1. B1 Hf5 N4 (space group I4/m), compare: mixture: PBEsol V0 (PBEsol) 11.82 Å3/atom, formation energy calculated with the PBEsol functional -1.678 eV atom⁻¹
2. Heusler ScAu2In, compare: mixture: PBEsol V0 (PBEsol) 18.68 Å3/atom, formation energy calculated with the PBEsol functional -0.666 eV atom⁻¹ [expt.: volume = 18.73 Å³/atom (diffraction)]
3. Ge1 La2 Pd2 (space group C2/c), compare: mixture: PBEsol V0 (PBEsol) 21.82 Å3/atom, formation energy calculated with the PBEsol functional -0.866 eV atom⁻¹
4. Cu1 Fe2 Ge2 (space group Pmma), compare: mixture: PBEsol V0 (PBEsol) 12.69 Å3/atom, formation energy calculated with the PBEsol functional -0.152 eV atom⁻¹, PBEsol max. site moment 1.28 Bohr magnetons [expt.: volume = 13.39 Å³/atom (diffraction)]
5. Cu2 O4 Sc1 (space group C2/c), compare: mixture: PBEsol V0 (PBEsol) 9.76 Å3/atom, formation energy calculated with the PBEsol functional -1.656 eV atom⁻¹, PBEsol max. site moment 0.34 Bohr magnetons
6. Cu2 Sn1 (space group P4/nmm), compare: elements: PBEsol V0 (PBEsol) 15.42 Å3/atom, formation energy calculated with the PBEsol functional -0.014 eV atom⁻¹
7. Co3 Fe2 Mn1 (space group P4/mmm), compare: elements: PBEsol V0 (PBEsol) 11.13 Å3/atom, formation energy calculated with the PBEsol functional 0.011 eV atom⁻¹, PBEsol max. site moment 2.93 Bohr magnetons
8. La3 Sn1 (space group Pm-3m), compare: elements: PBEsol V0 (PBEsol) 30.22 Å3/atom, formation energy calculated with the PBEsol functional -0.523 eV atom⁻¹, PBEsol max. site moment 0.00 Bohr magnetons [expt.: volume = 33.65 Å³/atom (diffraction)]
9. O15 Si2 Zr6 (space group Cm), compare: elements: PBEsol V0 (PBEsol) 11.02 Å3/atom, formation energy calculated with the PBEsol functional -3.227 eV atom⁻¹
10. Ge1 O8 Zr3 (space group I-42m), compare: mixture: PBEsol V0 (PBEsol) 10.86 Å3/atom, formation energy calculated with the PBEsol functional -3.081 eV atom⁻¹ [expt.: volume = 10.91 Å³/atom (diffraction)]
11. Mg1 Pt1 Si1 (space group Pnma), compare: mixture: PBEsol V0 (PBEsol) 15.89 Å3/atom, formation energy calculated with the PBEsol functional -0.756 eV atom⁻¹
12. Cd2 Ge2 P3 Sb1 (space group C2), compare: mixture: PBEsol V0 (PBEsol) 24.07 Å3/atom, formation energy calculated with the PBEsol functional -0.033 eV atom⁻¹